First-principles data

A neutral vacant I site in a sheet of BaBrI (vs. pure elements, 36 atoms/cell) was studied in PBE+D3(BJ) (remark: doubtful: it includes the strain energy of another functional's geometry), where its defect formation enthalpy ΔHf equals 3.91 eV.
The (100) surface of LiCuIn4 (I422) (10.1 Å film) was studied in PBE, where its electron work function equals 3.72 eV.
Within PBE+D3, a neutral Ge vacancy (site 2 of 3) in Sn3Ge3N8 (Pm) (28-atom cell, from the pure elements) (remark: doubtful: it includes the strain energy of another functional's geometry) is found to have a defect formation enthalpy ΔHf of 6.79 eV.
Within r²SCAN, Mn substituting for Ti in TiTaO4 (I41md) (25% Mn) is found to have a total spin moment ms of the cell of 6.998 μB and a largest on-site spin moment of 4.025 μB.
Experiment gives NbLaO4 (monoclinic fergusonite, C2/c) a band gap of 4.35 eV (powder, UV-vis diffuse reflectance). Within rev-vdW-DF2, scheelite NbLaO4 is found to have a calculated VBM–CBM gap of 4.11 eV.
A neutral Sb-on-Al antisite defect (site 1 of 2) in ordered Ga0.2Al0.8Sb (Imm2, #44) (vs. pure elements, 30 atoms/cell) was studied in RPBE (remark: doubtful: it includes the strain energy of another functional's geometry), where its defect formation enthalpy ΔHf equals 2.13 eV.
Within HSE06, a neutral vacant Se site in a sheet of MoSe2 (36 atoms/cell) (remark: doubtful) is found to have an electron affinity of 4.15 eV.
When undoped TiSrO3 (perovskite) is measured, the band gap is 3.2 eV (indirect, approximate). Within PBEsol, Ga replacing Ti in TiSrO3 (Pm, #6) (1 of 6 replaced) is found to have a calculated largest gap near EF of 2.231 eV and a calculated energy gap between occupied and unoccupied states of 0.000 eV.
CuAu3(110) (P4/mmm, #123) (film 8.1 angstroms in thickness) was studied in rev-vdW-DF2 (remark: doubtful: it includes the strain energy of another functional's geometry), where its surface energy per unit area equals 1.36 J m-2.
Within HSE06@PBE, a sheet of In2SeS (R3m) (4 layers) is found to have a calculated direct band gap of 1.394 eV.
Within LDA, Sn replacing Sb in MnCsSb (P4/nmm, #129) (1 of 8 replaced) (remark: doubtful) is found to have a total spin moment ms of the cell of 0.007 μB and a largest on-site spin moment of 3.541 μB.
Within PBE+D3(BJ), a 2D form of BiSbS3 (Cm, #8) (2L) is found to have an electron affinity of 5.14 eV.